Simulation summary

Task: estimate the HISS result for FeAgBr₂I₂ (space group No. 5).
Answer: calculated bandgap energy 2.66 eV

Task: estimate the HSE06+D3 result for SnO (tin oxide) (space group No. 64).
Answer: calculated bandgap energy 2.12 eV
When SnO (P4/nmm) is measured, the band gap is 0.7 eV (indirect, approximate).

Q: What does DFT-PBEsol give for SmOCl (space group No. 166)?
A: The calculated bandgap energy is 0.00 eV.
Measurements on SmOCl (tetragonal layered, DyOCl-type, P4/nmm) find an optical gap of 4.74 eV (powder, diffuse reflectance spectroscopy).

Task: estimate the hybrid DFT (HSE06) result for NaLiTa₂S₄ (sodium lithium tantalum sulfide) (space group No. 164).
Answer: calculated bandgap energy 1.05 eV

Task: estimate the hybrid DFT (HSE06) result for orthorhombic PbCsBr₃ ([001] axis strained by +2%, remaining dimensions unchanged).
Answer: calculated bandgap energy 3.77 eV

Q: What does DFT-PBEsol give for Mn₃Si (manganese silicide) (space group No. 225) (uniaxial strain ε = -0.5% along [111]) (remark: doubtful)?
A: The calculated bandgap energy is 0.00 eV.
Experiment gives unstrained Mn3Si (Fm-3m) a band gap of 0 eV (metallic, no gap).

Q: What does WC give for CrNiF₆ (chromium nickel fluoride) (space group No. 148)?
A: The calculated bandgap energy is 0.00 eV.

Q: What does DFT-PBEsol give for K₂HfTaO₆ (potassium hafnium tantalum oxide) (space group No. 139)?
A: The calculated bandgap energy is 0.00 eV.

Task: estimate the hybrid DFT (HSE06) result for Ba₃Mg₂Cu₂As₄ (barium magnesium copper arsenide) (space group No. 164).
Answer: calculated bandgap energy 0.90 eV

Task: estimate the hybrid DFT (HSE06) result for Ag₂CdSnSe₄ (silver cadmium tin selenide) (space group No. 42).
Answer: calculated bandgap energy 0.74 eV

Task: estimate the DFT (LDA) result for Ti3TaCo4Al4 (space group Pmm2) (+1% biaxial strain in the (001) plane).
Answer: calculated bandgap energy 0.00 eV

Task: estimate the SCAN+rVV10 result for the Ta-Mn-Al compound Ta₂Mn₃Al (space group No. 65).
Answer: calculated bandgap energy 0.00 eV

Q: What does PBEsol+DMFT give for L12 Pt₃V?
A: The calculated bandgap energy is 0.00 eV.

Q: What does optB88-vdW give for SrYAgSe3 (space group Cmcm)?
A: The calculated bandgap energy is 1.51 eV.

Task: estimate the M06-2X result for Sn₄Ti₂SrBaO₁₂ (space group No. 107).
Answer: calculated bandgap energy 5.30 eV

Q: What does PBEsol+DMFT give for tetragonal perovskite MnKF₃ (space group No. 140) (uniaxial strain ε = -3% along [001]) (remark: not the ground state)?
A: The calculated bandgap energy is 5.93 eV.